Computed values

With rev-vdW-DF2, we obtain for the (100) facet of Pt2 Si2 Y1 (P4/nmm) (8.4 Å thin film) (remark: doubtful) an average DOS within approximately ±0.2 eV of the Fermi level of 0.343 states/eV per atom.
Calculations on a neutral Se interstitial in WMoS2Se2 (P3m1) (24-atom cell) with HSE yield a computed largest gap near E_F of 0.534 eV and a computed HOMO-LUMO gap of 0.534 eV. Experimentally, WMoS2Se2 (alloy, P63/mmc) has an optical gap of 1.74 eV (nanostructure, UV-Vis absorbance).
With GGA-PBEsol, we obtain for the (100) facet of Hf1 O6 Sr2 Ti1 (I4/m) (5.6 Å thin film) a surface energy σ of 1.06 J/m^2.
Calculations on a two-dimensional crystal of Mo2 S1 Te3 (Cm) (1-layer slab) with rVV10 (remark: doubtful) yield an electron affinity (EA) of 3.83 eV.
With SevenNet-l3i5 (machine-learned potential), we obtain for the (110) surface of MnNiAl2 (P4/mmm) (4.0 Å film) a surface energy σ of 1.64 J/m^2.
With GGA-PBE, we obtain for Cd substituting for Au (site 3 of 3) in AgCuAu3Sn3 (Pm) (8.33% Cd) an average DOS within approximately ±0.4 eV of the Fermi level of 0.409 states/eV per atom.
Calculations on a (111)-oriented film of Au (approximately 12 Å thick, with Ni on the outermost Au sites) with GGA-PBEsol yield a workfunction of 4.87 eV.
Calculations on the (0001) surface of hcp Ni (P63/mmc) (4.0 Å film) with MACE-MPA-0 (machine-learned potential) yield a surface energy σ of 1.83 J/m^2. Experiment gives Ni (Fm-3m) a mean surface energy of 2.385 J/m² (high temperature, printed temperature unit doubtful).
Calculations on a two-dimensional crystal of Mo4 S3 Se5 (Cm) (1-layer slab) with HSE06@PBE (remark: doubtful) yield an electron affinity (EA) of 3.49 eV.
Calculations on the (110) facet of L10 PdPt (5.8 Å thin film) with EAM (force field) yield a surface energy σ of 1.99 J/m^2.
With GGA-PBE, we obtain for the (110) facet of Mg1 O1 (Fm-3m) (9.0 Å thin film) a surface energy σ of 2.16 J/m^2. Measurements on Mg1 O1 (Fm-3m) find a mean surface energy of 1 J/m² (298 K, in vacuum or inert gas).
Calculations on the (111) facet of fcc Zr (5.1 Å thin film) with GGA-PBEsol yield a workfunction of 4.22 eV. As measured, Zr (P63/mmc) has a work function of 4.21 eV (polycrystal, thermionic).
Calculations on Ge1 N2 Zn1 (R3m) with GGA-PBE yield a softest optical mode frequency at q = 0 (negative if unstable) of 120.0 cm-1.
With r2SCAN+rVV10, we obtain for Co1 Fe1 (R-3m) (remark: doubtful) an average DOS within approximately ±0.4 eV of the Fermi level of 0.365 states/eV per atom and a near-E_F spin polarization of -26.57 %.
With GGA-PBEsol, we obtain for Co1 Ge6 Ni1 Ru1 (Imm2) a length of lattice vector a of 3.988 Å, a lattice parameter b of 5.734 Å, a c lattice constant of 12.14 Å, a D_calc of 7.832 g/cm³, a ⟨d_NN⟩ of 2.436 Å and a min. internuclear distance of 2.412 Å.
Calculations on F2 Mg1 N2 Sc2 (F-43m) with GGA-PBE yield a total (electronic + ionic) dielectric constant of 10.8.
With LDA, we obtain for a sheet of Mo3ReS8 (Cm) (2 layers) an average DOS within approximately ±0.2 eV of the Fermi level of 0.352 states/eV per atom.
Calculations on Fe1 Ni2 Pd1 (I4/mmm) with GGA-PBEsol yield an average DOS within approximately ±0.2 eV of the Fermi level of 0.910 states/eV per atom, a Fermi velocity averaged over the Fermi surface of 2.711 10⁵ m/s, a near-E_F spin polarization of -63.49 % and a maximum local spin moment of 2.916 μB.
Calculations on the (110) facet of clausthalite (PbSe) (8.6 Å thin film) with PBE+SOC yield an ionisation energy of 4.53 eV.
Calculations on As substituting for Zn in Mg2ZnSSe2 (I-4m2) (11.1% As) with LDA (remark: doubtful) yield a M_tot per cell of 0.175 μB and a maximum local spin moment of 0.045 μB.
Calculations on the (0001) facet of Rh3 W1 (P6₃/mmc) (8.7 Å thin film) with LDA yield a computed bandgap of 0.00 eV.
With HSE06@PBE, we obtain for Al3 As4 Ga1 In4 P4 (P1) a computed bandgap of 1.74 eV.
With vdW-DF-C09, we obtain for Mg2 N4 Si1 Sn1 (I-4) a computed bandgap of 2.26 eV.
Calculations on Cd1 La1 Li1 P2 (Pmmm) with MS2 (remark: doubtful: it includes the strain energy of another functional's geometry) yield a formation energy per atom of -0.78 eV per atom.